First-principles data

- monoclinic SnGeSi2O8 (space group C2), +3% biaxial strain in the (001) plane, other dimensions held: DFT (r2SCAN) strain energy E_s 3.332 meV/atom, average in-plane stress (σ_xx + σ_yy)/2 (tensile > 0) 1.129 GPa
- tetragonal InLiO (space group P4/mmm): DFT (r2SCAN) (remark: without LO-TO splitting) highest optical phonon frequency at Γ 381 1/cm
- rhombohedral MgCdInGa3O8 (space group R3m): HSE06@PBE computed band gap E_g 3.49 eV
- ZrS2, free-standing 2D crystal, on the lattice of ZrSe2: PBE+SOC VBM depth below vacuum 6.51 eV
- monoclinic CoPt2NiSi4 (space group Pm), -2% biaxial strain in the (010) plane: DFT (r2SCAN) longest Pt–neighbour distance in the first coordination sphere 2.895 Å, strain perpendicular to the (010) plane 2.465 %
- trigonal Bi5SbSe2Te7 (space group P3m1), -0.5% biaxial strain in the (0001) plane: HSE06@PBE computed direct band gap 0.361 eV
- tetragonal SrAl2TiO6 (space group P4/mmm): DFT-PBEsol mass density 4.834 g/cc, average distance from each atom to its closest neighbor 1.960 Å, a-axis lattice constant 3.662 Å, unit cell dimension c 7.311 Å, average distance from the Ti site to its 12 nearest neighbors 2.472 Å
- trigonal ZnS (space group P3m1): DFT-PBEsol ΔH_f -0.81 eV/atom; vs measured: ZnS (phase not stated): formation enthalpy -202.9 kJ/mol (298 K)
- tetragonal Zn2GeO4 (space group I-42d): DFT-PBEsol mass density 5.254 g/cc, average distance from each atom to its closest neighbor 1.823 Å, a-axis lattice constant 7.137 Å, unit cell dimension c 6.637 Å, average distance from the Ge site to its 4 nearest neighbors 1.769 Å; vs measured: Zn2GeO4 (R-3): density 4.823 g/cm³
- tetragonal Ta3SbSe10 (space group P4mm): DFT-PBEsol mass density 4.034 g/cc, average distance from each atom to its closest neighbor 2.442 Å, a-axis lattice constant 6.697 Å, unit cell dimension c 13.35 Å, average distance from the Se site to its 2 nearest neighbors 2.532 Å
- trigonal NbMoN2 (space group P-3m1), at 5 GPa: DFT (r2SCAN) mean density of states in a window of roughly ±0.2 eV centred on E_F 0.365 states/eV per atom
- CsLaNb2O7 (space group P4/mmm), -2% uniaxial strain along [100]: HSE06@PBE computed band gap E_g 3.47 eV
- hexagonal MnS (space group P63/mmc), +2.25% shear strain between [1-100] and [0001]: DFT-PBE total magnetic moment per atom 0.00 Bohr magnetons per atom
- trigonal Ru3SiGe4 (space group P3m1), -1.5% biaxial strain in the (0001) plane: DFT-PBEsol V/N 17.2 Å³/atom
- cubic Zn3P2 (space group Pn-3m): DFT-PBE V/N 18.7 Å³/atom; vs measured: Zn3P2 (P42/nmc): volume 18.59 Å³/atom (diffraction)
- Fe2Pt3Ni3 (space group Pmm2): EAM (force field) (remark: without LO-TO splitting) highest optical phonon frequency at Γ 266 1/cm
- fluorite-type NiSi2, +1% uniaxial strain along [111]: DFT (LDA) lowest zone-center optical phonon frequency (negative if imaginary) 304.5 1/cm
- c-BP: DFT-PBEsol E − E_WZ -9.41 meV/atom
- orthorhombic Mg6Zn2Te7Se (space group Imm2), -2.25% biaxial strain in the (001) plane, other dimensions held: DFT-PBEsol hole effective mass m_h* harmonically averaged over directions 0.412 m_e, strain energy E_s 8.141 meV/atom, average in-plane stress (σ_xx + σ_yy)/2 (tensile > 0) -2.494 GPa
- Nb4CN3 (space group Pm), -1.5% biaxial strain in the (100) plane: DFT-PBE a-axis lattice constant 5.406 Å, unit-cell edge length b 3.051 Å, unit cell dimension c 5.957 Å, mass density 7.423 g/cc, average distance from each atom to its closest neighbor 2.054 Å, minimum first-shell coordination distance d_min of C 2.171 Å
- orthorhombic Ag3Cu2NiSn2 (space group Pmm2), -1.5% biaxial strain in the (001) plane: DFT (r2SCAN) mean density of states in a window of roughly ±0.2 eV centred on E_F 0.329 states/eV per atom, strain energy E_s 3.112 meV/atom, average in-plane stress (σ_xx + σ_yy)/2 (tensile > 0) -1.863 GPa
- Ga8P7As (space group Cm): DFT-PBEsol a-axis lattice constant 12.97 Å, unit-cell edge length b 3.850 Å, unit cell dimension c 13.33 Å, mass density 4.302 g/cc, average distance from each atom to its closest neighbor 2.302 Å, conventional unit cell angle β 99.88 °
- Ta3Al3C5 (space group P63/mmc), at 5 GPa: DFT-PBEsol volumetric strain -1.953 %
- Fe4Co5Pt (space group Cmmm): DFT-PBE mean density of states in a window of roughly ±0.2 eV centred on E_F 0.911 states/eV per atom, DOS spin polarization near E_F -62.91 %, maximum local spin moment 2.630 Bohr magnetons
- Sn2SSe (space group Pmm2), +1.5% uniaxial strain along [001]: SevenNet-0 (machine-learned potential) V/N 27.1 Å³/atom
- monoclinic HfWTi2O8 (space group Cm), +1.5% uniaxial strain along [010]: DFT-PBEsol V/N 12.8 Å³/atom
- PbSrNb2O6 (space group P4/mmm), -1.2% biaxial strain in the (001) plane: DFT (r2SCAN) mean density of states in a window of roughly ±0.2 eV centred on E_F 0.296 states/eV per atom, strain energy E_s 4.757 meV/atom, average in-plane stress (σ_xx + σ_yy)/2 (tensile > 0) -4.923 GPa
- rock salt PbTe, +1% uniaxial strain along [001]: DFT-PBE (remark: without LO-TO splitting) highest optical phonon frequency at Γ 27 1/cm; vs measured: unstrained PbTe (Fm-3m): highest zone-centre phonon 31.7 cm⁻¹ (a transverse optical mode, at 300 K)
- CoNi4Si10 (space group C2/m), -1.5% uniaxial strain along [010]: DFT (LDA) mean density of states in a window of roughly ±0.4 eV centred on E_F 0.238 states/eV per atom
- orthorhombic PdPt5GeSi5 (space group Pmm2): MACE-MPA-0 (machine-learned potential) single-crystal elastic constant C44 64.35 GPa, Poisson's ratio (Voigt–Reuss–Hill average) 0.337, aggregate compressional wave velocity V_P 4.659 km s⁻¹, transverse acoustic velocity v_T in polycrystalline form 2.310 km s⁻¹, elastic Debye temperature θ_D 315.3 K
- B3 HfN: DFT-PBEsol mass density 11.13 g/cc, average distance from each atom to its closest neighbor 2.105 Å, a-axis lattice constant 4.860 Å, shortest interatomic distance involving Hf 2.105 Å; vs measured: HfN (Fm-3m): density 13840 kg/m³, or 13.84 g/cm³
- AlPO4 (space group I-4): HSE06@PBE computed band gap E_g 7.66 eV; vs measured: AlPO4 (phase not stated): optical gap 8.1 eV